Simulation summary

With DFT (LDA), we obtain for KMnP (space group #129) (under an applied pressure of 4 GPa) (remark: not the ground state) a total magnetic moment per atom of 0.42 μB per atom.
Calculations on Ta5CN4 (space group R-3m) with LAK yield a calculated band-gap energy of 0.00 eV.
Calculations on cristobalite-type boron orthophosphate (space group #82) with DFT-r2SCAN yield a lowest optical phonon frequency at Γ (imaginary shown as negative) of 238.3 1/cm.
Calculations on PtOTe (space group #156) with rev-vdW-DF2 yield a C44 of 12.42 GPa.
With PET-OMat-S (machine-learned potential), we obtain for CdZnTe2 (space group R-3m) a volume per atom of 26.5 A^3/atom.
With DFT-PBE, we obtain for a free-standing 2D crystal of InGaSSe (+1% uniaxial strain along the shortest lattice vector) a directionally averaged hole effective mass (harmonic mean) of 0.302 mₑ, a strain energy of 0.461 meV/atom and a σ2D (uniaxial, tensile positive) of 0.549 N/m.
With vdW-DF2, we obtain for WNb3Se7Te (space group #156) (-0.75% (0001) biaxial strain) (remark: doubtful) a density of electronic states g(E) within roughly 0.4 eV on either side of the Fermi level of 0.599 states/eV per atom.
Calculations on 2H-SiGe (+1.2% (11-20) biaxial strain) with PET-OMAD-S (machine-learned potential) yield a lowest optical phonon frequency at Γ (imaginary shown as negative) of 71.59 1/cm.
With rev-vdW-DF2, we obtain for HfZrS4 (space group #2) (remark: doubtful: it relaxed to a cell whose proportions differ from the given one's by over 8%) a volume per atom of 22.2 A^3/atom.
Calculations on ScInO3 (space group #155) with DFT-PBE yield an E_f of -2.52 eV atom⁻¹.
With DFT-PBEsol, we obtain for FeNi3B4 (space group #6) (+5.4% [010]/[001] shear strain) a total magnetic moment per atom of 0.06 μB per atom.
Calculations on TiVO4 (space group I41md) with PBE+U yield a total magnetic moment per atom of 0.17 μB per atom.
With DFT-PBEsol, we obtain for YbSi (space group #63) (+2% (100) biaxial strain) (remark: doubtful) an average electron speed at the Fermi level of 1.142 10⁵ m/s.
Calculations on fcc Ir (space group Fm-3m) with GFN1-xTB (tight binding) yield a longitudinal sound velocity vl (polycrystalline) of 4.147 km/s, a transverse sound velocity vt of the polycrystalline aggregate of 2.297 km/s and a Debye temperature (elastic) of 307.3 K. Experimentally, it has a longitudinal speed of sound of 5.444 km/s (298 K, quasi-isotropic), a transverse speed of sound of 3050 m/s (fcc) and a Debye temperature of 420 K (calorimetric, fit of specific heat).
Calculations on CaRuN2 (space group #160) with DFT-PBE (remark: doubtful: it includes the strain energy of another functional's geometry) yield an E_f of 0.01 eV atom⁻¹.
With GFN1-xTB (tight binding), we obtain for AlB7As8 (space group #44) (remark: without LO-TO splitting) a maximum zone-center phonon frequency (no LO-TO splitting) of 1067 1/cm.
With DFT-PBEsol, we obtain for a free-standing 2D crystal of HfNbSeSTe2 (uniaxial ΔL/L0 = +2.4% along the in-plane direction orthogonal to a shortest lattice vector) an E_vac − EF of 4.77 eV.
Calculations on Hf4N3 (space group #139) with vdW-DF-cx yield a density of electronic states g(E) within roughly 0.2 eV on either side of the Fermi level of 0.443 states/eV per atom.
Calculations on C14 Laves phase NbCo2 with DFT-PBE yield a D_calc of 9.139 g/cc, a mean nearest-neighbor separation of 2.501 Å, a lattice constant a of 4.784 Å, a lattice parameter c of 7.729 Å and a Co-site bond length averaged over the 6 nearest neighbours of 2.390 Å.
With DFT-PBE, we obtain for Sr2HfTiO6 (space group #38) a Debye temperature (elastic) of 473.2 K.
With DFT (LDA), we obtain for Ga3Al5N8 (space group #156) (P3m1 ordered phase, 25% dissimilar pairs) (remark: doubtful: it includes the strain energy of another functional's geometry) an E_f of -1.32 eV atom⁻¹.
Calculations on Ga2AsSb (space group #25) (-2% (001) biaxial strain) with CHGNet 0.3.0 (machine-learned potential) yield a volume per atom of 26.4 A^3/atom.
Calculations on Y2ScGaN4 (space group #166) with DFT (LDA) yield an E_f of -1.60 eV atom⁻¹.
Calculations on TiVFe2 (space group P4/mmm) (+3.6% uniaxial strain along [001]) with DFT-PBE yield a density of electronic states g(E) within roughly 0.2 eV on either side of the Fermi level of 0.868 states/eV per atom, an average electron speed at the Fermi level of 2.594 10⁵ m/s, a near-EF spin polarization of 54.28 % and a largest single-site spin moment (m_max) of 0.568 μB.
With MACE-MPA-0 (machine-learned potential), we obtain for Hf2TiTaSi4 (space group #25) an E_f of -0.40 eV atom⁻¹.
Calculations on SrPbIr2O6 (space group #31) with DFT-r2SCAN yield a volume per atom of 12.4 A^3/atom.
With PET-OMAD-S (machine-learned potential), we obtain for Ta2PSbS2 (space group Cm) an isotropic shear modulus μ (Hill approximation) of 52.91 GPa, a modulus of elasticity (Hill average) of 132.7 GPa, a Poisson's ratio νH in the Hill approximation of 0.254, a longitudinal sound velocity vl (polycrystalline) of 4.320 km/s, a transverse sound velocity vt of the polycrystalline aggregate of 2.481 km/s and a Debye temperature (elastic) of 309.5 K.
Calculations on SnReSe4 (space group #187) (at the lattice parameters of SnReS4) with DFT-PBEsol yield a density of electronic states g(E) within roughly 0.2 eV on either side of the Fermi level of 0.680 states/eV per atom.
With MACE-MPA-0 (machine-learned potential), we obtain for Hf5NbN6 (space group #12) (uniaxially strained by +1% along [100]) a strain energy of 1.099 meV/atom and a uniaxial normal stress (compression negative) of 2.980 GPa.
Calculations on Hg2STe (space group #186) with Stillinger-Weber (force field) (remark: without LO-TO splitting) yield a maximum zone-center phonon frequency (no LO-TO splitting) of 329 1/cm.
With WC, we obtain for TaSiCSn (space group #156) a volume per atom of 16.6 A^3/atom.
Calculations on Ga3AlSbAs3 (space group #8) with DFT-PBE yield a Sb-site bond length averaged over the 4 nearest neighbours of 2.640 Å.